Ga2AlPAs2 (C2) (+2.25% biaxial strain in the (001) plane) was studied in MACE-MPA-0 (machine-learned potential), where its energy relative to the unstrained cell equals 7.428 meV/atom and its mean in-plane stress, positive in tension equals 2.236 GPa.

NbP (I41md) (-2% biaxial strain in the (001) plane) was studied in MACE-MPA-0 (machine-learned potential) (remark: without LO-TO splitting), where its highest zone-center phonon frequency equals 299 cm-1. Experimentally, unstrained NbP (I41md) has a highest zone-centre phonon of 391 cm⁻¹ (single crystal, Raman at room temperature).

Within PBE, trigonal Cd8S7Se (P3m1, #156) is found to have a calculated band gap of 0.81 eV.

Within PBE, cubic Ba2O6SnTi (Fm-3m, #225) (under biaxial strain of +1% in the (001) plane) is found to have a calculated band gap of 2.55 eV.

Within r²SCAN, KRbH2 (P4/mmm) is found to have an elastic constant C13 of -2.76 GPa, an elastic constant C33 of 54.01 GPa, an elastic constant C44 of 5.19 GPa, a Poisson's ratio (Hill average) of 0.214, a longitudinal speed of sound in a polycrystal of 3.541 km/s and a transverse speed of sound in a polycrystal of 2.135 km/s.

Within SevenNet-0 (machine-learned potential), Ti3WAl8 (Amm2) is found to have a formation energy of -0.41 eV/atom.

Within PBEsol, tetragonal Cd3SeTe2 (I-4m2, #119) (uniaxial [100] strain of -3.6%) is found to have a lattice constant c of 19.45 Å, a density of 5.852 g/cm³, a mean distance to the nearest neighbour of 2.722 Å, a shortest distance from Cd to its first shell of neighbours of 2.653 Å, a longest distance from Cd to its first shell of neighbours of 2.792 Å and a mean transverse strain of 1.245 %.

tetragonal arsenic pentafluoride (I4/m, #87) (under biaxial strain of -0.5% in the (001) plane) was studied in HSE06@PBE, where its calculated band gap equals 5.77 eV.

Within rev-vdW-DF2, hexagonal B2N3Sb (P-6m2, #187) is found to have a formation energy of 1.27 eV/atom.

Within rev-vdW-DF2, trigonal CSi2 (P3m1, #156) is found to have a density of states within about 0.4 eV of the Fermi level of 0.203 states/eV per atom.

Within SevenNet-l3i5 (machine-learned potential), Ag4PdAuSn2 (Pm) is found to have a volume of 18.9 Å³/atom.

Sn2Si3C5 (R3m) (+2% biaxial strain in the (10-10) plane) was studied in PBEsol, where its volume equals 12.9 Å³/atom.

Within AM05, L12 LaSn3 (Pm-3m) (remark: without LO-TO splitting) is found to have a highest zone-center phonon frequency of 154 cm-1.

Within HSE06+D3(BJ), rhombohedral CdGe2O6Zn (R3, #146) (cell parameters taken from CdZnSn2O6) is found to have a calculated band gap of 2.29 eV.

Within r2SCAN+rVV10, AlBNAs (P3m1) is found to have a density of states within about 0.2 eV of the Fermi level of 0.102 states/eV per atom.

Within r2SCAN+D3(BJ)-ATM, orthorhombic potassium trisulfide (Cmc21, #36) (under biaxial strain of -1.5% in the (001) plane) is found to have a lowest optical phonon at the zone centre (negative if imaginary) of 63.49 cm⁻¹.

Within r²SCAN, hexagonal SiSn (P63mc, #186) is found to have a calculated band gap of 0.44 eV.

hexagonal bismuth phosphide (P-6m2, #187) was studied in LDA (VWN) (remark: doubtful: it includes the strain energy of another functional's geometry), where its energy relative to the R3m structure equals 181.1 meV/atom.

rhombohedral LaO6Pb2Ta (R-3, #148) was studied in PBEsol (remark: doubtful: it includes the strain energy of another functional's geometry), where its formation energy equals -2.41 eV/atom.

anhydrite (calcium sulfate) (Cmcm, #63) (under biaxial strain of -3% in the (010) plane) was studied in HSE06@PBE, where its calculated smallest direct gap equals 8.801 eV.

Within PBEsol, orthorhombic GaH2ScTe2 (Pmm2, #25) is found to have a volume of 17.6 Å³/atom.

CuPt-ordered AsGa2Sb was studied in HSE06, where its calculated band gap equals 0.00 eV. In the lab, GaAs0.5Sb0.5 (alloy, F-43m) shows a band gap of 0.81 eV.

zinc-blende InSb (F-43m) (+2% biaxial strain in the (111) plane, other dimensions held) was studied in PET-OMat-S (machine-learned potential) (remark: without LO-TO splitting), where its highest zone-center phonon frequency equals 155 cm-1. In experiments on unstrained InSb (zincblende, F-43m), the highest zone-centre phonon is 179.6 cm⁻¹ (300 K, polarized micro-Raman).

Ge8SSe7 (Pm) (+2.4% biaxial strain in the (001) plane) was studied in rev-vdW-DF2, where its volume equals 24.2 Å³/atom.